W3MoS4Se4 [Pm], +1.5% uniaxial strain along [010] / PBE+D3(BJ) / volume: 19 Å³/atom
Al2PAs [R-3m, No. 166], +2% (0001) biaxial strain / GFN1-xTB (tight binding) / volume: 17 Å³/atom
strontium aluminum tantalate [P4/mmm, No. 123], +0.75% (110) biaxial strain / r2SCAN meta-GGA / volume: 12 Å³/atom
fcc copper, -1% (001) biaxial strain / GGA-PBEsol / volume: 11 Å³/atom; vs experiment: unstrained Cu (Fm-3m): volume = 11.58 Å³/atom (diffraction)
Ge2SiC [P-4m2], -1% biaxial strain in the (100) plane / PET-MAD-S 1.6 (machine-learned potential) / volume: 16 Å³/atom
Ga3PSb2 [Imm2, No. 44], -3.6% (010) biaxial strain / MACE-MPA-0 (machine-learned potential) / volume: 25 Å³/atom
Sc3InN4 [R-3m, No. 166], -0.8% (0001) biaxial strain / GGA-PBE / volume: 12 Å³/atom
zincblende SiGe [F-43m, No. 216] / r2SCAN meta-GGA / volume: 21 Å³/atom
CuSn2ZnO4 [P4mm, No. 99], at 2 GPa / rVV10 / volume: 15 Å³/atom
Mg3Zr3Tl2 [Amm2, No. 38] / DFT-LDA / volume: 21 Å³/atom
TiTaSi2 [P-6m2] / GGA-PBE / volume: 16 Å³/atom
ZrNb3Si4 [Pm, No. 6] / GGA-PBE / volume: 16 Å³/atom
Mn2CuCoGe2 [P-6m2, No. 187], uniaxially strained by +1.6% along [1-100] / MACE-MPA-0 (machine-learned potential) / volume: 13 Å³/atom
Ga2AlAs3 [I-4m2] / r²SCAN+D3(BJ) / volume: 23 Å³/atom
HfTi2NbSi4 [Pmmm, No. 47] / GGA-PBE / volume: 16 Å³/atom
KCuH3 [I4/mcm, No. 140], uniaxially strained by -1.2% along [110] / GGA-PBEsol / volume: 11 Å³/atom